First-principles data

Formula & Space group & System & Theory & Remark & Result & experiment \\
\hline
AlRu$_2$Nb & P4/mmm & - & PBEsol & - & lattice parameter a 3.084 angstrom; c-axis length 6.046 angstrom; crystal density 9.299 g cm⁻³; mean nearest-neighbour (NN) spacing 2.644 angstrom & - \\
γ-titanium aluminide & - & external pressure of 2 GPa & PBEsol & - & lattice parameter a 2.780 angstrom; c-axis length 4.017 angstrom; crystal density 4.005 g cm⁻³; mean nearest-neighbour (NN) spacing 2.780 angstrom; min. Al–1NN distance 2.780 angstrom; longest Al–X distance (X = first-shell neighbor) 2.810 angstrom & TiAl (tetragonal P4/mmm): a = 2.826, c = 4.074 Å (phase in multiphase Dy-doped Ti-Al alloy, XRD Rietveld refinement); TiAl (γ, L1_0, P4/mmm) at ambient pressure: density = 3.837 g/cm³ \\
vacancy-ordered double perovskite cesium tellurium chloride & - & - & r2SCAN & - & lattice parameter a 10.55 angstrom; crystal density 3.424 g cm⁻³; mean nearest-neighbour (NN) spacing 2.816 angstrom & a = 10.45 Å (J1_1 (K2PtCl6 type)), density = 3.501 g/cm³ (K2PtCl6 type, 298 K, pycnometry in toluene) \\
hcp lanthanum & P6$_3$/mmc & external pressure of 4 GPa & r2SCAN & - & lattice parameter a 3.611 angstrom; c-axis length 5.794 angstrom; crystal density 7.051 g cm⁻³; mean nearest-neighbour (NN) spacing 3.569 angstrom; min. La–1NN distance 3.569 angstrom; longest La–X distance (X = first-shell neighbor) 3.611 angstrom & La (α, double hcp, P63/mmc) at ambient pressure: density = 6.146 g/cm³ \\
α-bismuth & - & external pressure of 1 GPa & PBEsol & - & lattice parameter a 4.506 angstrom; c-axis length 11.47 angstrom; crystal density 10.33 g cm⁻³; mean nearest-neighbour (NN) spacing 3.072 angstrom; min. Bi–1NN distance 3.072 angstrom; longest Bi–X distance (X = first-shell neighbor) 3.400 angstrom & Bi (R-3m) at ambient pressure: density = 9.7 g/cm³; Bi (α, R-3m) at ambient pressure: a = 4.546, c = 11.862 Å (298 K, hexagonal cell, average of several determinations) \\
Al$_2$NP & R3m & - & PBE+D3(BJ) & - & lattice parameter a 3.444 angstrom; c-axis length 17.37 angstrom; crystal density 2.763 g cm⁻³; mean nearest-neighbour (NN) spacing 2.025 angstrom; min. P–1NN distance 2.245 angstrom; longest P–X distance (X = first-shell neighbor) 2.333 angstrom & - \\
infinite-layer CuCaO$_2$ & - & external pressure of 5 GPa & PBEsol & - & lattice parameter a 3.787 angstrom; c-axis length 3.082 angstrom; crystal density 5.095 g cm⁻³; mean nearest-neighbour (NN) spacing 2.030 angstrom; min. Ca–1NN distance 2.441 angstrom; longest Ca–X distance (X = first-shell neighbor) 2.441 angstrom & CuCaO2 (P4/mmm) at ambient pressure: a = 3.853, c = 3.177 Å (powder) \\
w-boron nitride & P6$_3$mc & (11$\bar{2}$0) in-plane biaxial strain of -0.8% & PBEsol & - & lattice parameter a 2.528 angstrom; c-axis length 4.172 angstrom; crystal density 3.552 g cm⁻³; mean nearest-neighbour (NN) spacing 1.549 angstrom; min. B–1NN distance 1.549 angstrom; longest B–X distance (X = first-shell neighbor) 1.562 angstrom & unstrained BN (w-BN, P63mc): a = 2.55, c = 4.213 Å (298 K, X-ray structural analysis); unstrained BN (wurtzite, P63mc): density = 3.47 g/cm³ (calculated from X-ray data) \\
B2 RhAl & Pm-3m & -1.5% uniaxial strain along [111] & PBEsol & - & lattice parameter a 2.965 angstrom; crystal density 8.276 g cm⁻³; mean nearest-neighbour (NN) spacing 2.535 angstrom; min. Rh–1NN distance 2.535 angstrom; longest Rh–X distance (X = first-shell neighbor) 2.579 angstrom; mean strain normal to the load axis 0.393 % & unstrained RhAl (CsCl type, Pm-3m): a = 2.986 Å; unstrained RhAl (Pm-3m): density = 8.1 g/cm³ (X-ray) \\
AlBaGeH & P3m1 & external pressure of 4 GPa & PBEsol & - & lattice parameter a 4.271 angstrom; c-axis length 4.876 angstrom; crystal density 5.129 g cm⁻³; mean nearest-neighbour (NN) spacing 2.121 angstrom; min. Al–1NN distance 1.733 angstrom; longest Al–X distance (X = first-shell neighbor) 1.733 angstrom & AlBaGeH (P3m1) at ambient pressure: a = 4.345, c = 5.216 Å (300 K, diffraction) \\
TiNbC2 & P4/mmm & - & PBEsol & - & lattice parameter a 3.102 angstrom; c-axis length 4.363 angstrom; crystal density 6.518 g cm⁻³; mean nearest-neighbour (NN) spacing 2.182 angstrom & - \\
magnesium oxide & - & - & PBEsol & - & lattice parameter a 4.216 angstrom; crystal density 3.571 g cm⁻³; mean nearest-neighbour (NN) spacing 2.108 angstrom; min. Mg–1NN distance 2.108 angstrom; longest Mg–X distance (X = first-shell neighbor) 2.108 angstrom & a = 4.213 Å (bulk), density = 3.6 g/cm³ (periclase, 298 K) \\
zinc silicon nitride & R$\bar{3}$m & (0001) in-plane biaxial strain of +0.8% & PBEsol & - & lattice parameter a 2.841 angstrom; c-axis length 14.83 angstrom; crystal density 5.837 g cm⁻³; mean nearest-neighbour (NN) spacing 1.993 angstrom; min. Si–1NN distance 1.925 angstrom; longest Si–X distance (X = first-shell neighbor) 1.925 angstrom & - \\
AlB2-type YB2 & P6/mmm & - & PBEsol & - & lattice parameter a 3.273 angstrom; c-axis length 3.823 angstrom; crystal density 5.173 g cm⁻³; mean nearest-neighbour (NN) spacing 2.156 angstrom; min. B–1NN distance 1.890 angstrom; longest B–X distance (X = first-shell neighbor) 1.890 angstrom & a = 3.304, c = 3.846 Å (AlB2 type), density = 5.07 g/cm³ (AlB2 type, calculated from lattice constants, X-ray density) \\
zinc-blende BP & F-43m & - & PBEsol & - & lattice parameter a 4.521 angstrom; crystal density 3.004 g cm⁻³; mean nearest-neighbour (NN) spacing 1.957 angstrom; min. P–1NN distance 1.957 angstrom; longest P–X distance (X = first-shell neighbor) 1.957 angstrom & a = 4.54 Å (zincblende, 298 K), density = 2.97 g/cm³ (cubic, theoretical density) \\
cubic cadmium sulfide & F$\bar{4}$3m & - & PBEsol & - & lattice parameter a 5.833 angstrom; crystal density 4.836 g cm⁻³; mean nearest-neighbour (NN) spacing 2.526 angstrom; mean interatomic distance between sulfur and its 4 nearest neighbouring atoms 2.526 angstrom & a = 5.825 Å (cubic, 300 K), density = 4.83 g/cm³ (cubic, 298 K) \\
rock salt strontium selenide & Fm$\bar{3}$m & external pressure of 8 GPa & PBEsol & - & lattice parameter a 5.924 angstrom; crystal density 5.322 g cm⁻³; mean nearest-neighbour (NN) spacing 2.962 angstrom; min. Se–1NN distance 2.962 angstrom; longest Se–X distance (X = first-shell neighbor) 2.962 angstrom; relative change in volume ΔV/V$_0$ -12.35 % & SrSe (NaCl type, Fm-3m) at ambient pressure: a = 6.24 Å; SrSe (rock-salt, Fm-3m) at ambient pressure: density = 4.53 g/cm³ (calculated density) \\
Mg$_7$Li & P$\bar{6}$m2 & - & PBEsol & doubtful: the k-mesh, or the interpolation on it, may be too coarse & lattice parameter a 6.345 angstrom; c-axis length 5.047 angstrom & - \\
AlIn$_2$As$_3$ & I$\bar{4}$m2 & - & PBEsol & - & lattice parameter a 4.209 angstrom; c-axis length 17.81 angstrom; crystal density 5.065 g cm⁻³; mean nearest-neighbour (NN) spacing 2.552 angstrom & - \\
Heusler AlCu$_2$Hf & - & - & PBEsol & - & lattice parameter a 6.134 angstrom; crystal density 9.572 g cm⁻³; mean nearest-neighbour (NN) spacing 2.656 angstrom & a = 6.172 Å \\
cubic niobium carbide & - & - & PBEsol & - & lattice parameter a 4.450 angstrom; crystal density 7.909 g cm⁻³; mean nearest-neighbour (NN) spacing 2.225 angstrom & a = 4.44 Å (NaCl type), density = 7.78 g/cm³ (theoretical density) \\
famatinite Cu3SbS4 & I-42m & at 12 GPa & PBEsol & - & lattice parameter a 5.145 angstrom; c-axis length 10.23 angstrom; crystal density 5.402 g cm⁻³; mean nearest-neighbour (NN) spacing 2.202 angstrom; min. S–1NN distance 2.176 angstrom; longest S–X distance (X = first-shell neighbor) 2.380 angstrom & Cu3SbS4 (famatinite, I-42m) at ambient pressure: a = 5.385, c = 10.754 Å (300 K), density = 4.69 g/cm³ (299 K, X-ray cell volume) \\
antifluorite lithium selenide & - & - & PBEsol & - & lattice parameter a 5.947 angstrom; crystal density 2.933 g cm⁻³; mean nearest-neighbour (NN) spacing 2.575 angstrom; min. Li–1NN distance 2.575 angstrom; longest Li–X distance (X = first-shell neighbor) 2.575 angstrom & a = 6.01 Å (cF12), density = 2.91 g/cm³ \\
InBN2 & P-4m2 & -0.5% biaxial strain in the (110) plane & PBEsol & - & lattice parameter a 2.917 angstrom; c-axis length 4.621 angstrom; crystal density 6.491 g cm⁻³; mean nearest-neighbour (NN) spacing 1.772 angstrom; min. In–1NN distance 2.102 angstrom; longest In–X distance (X = first-shell neighbor) 2.102 angstrom & - \\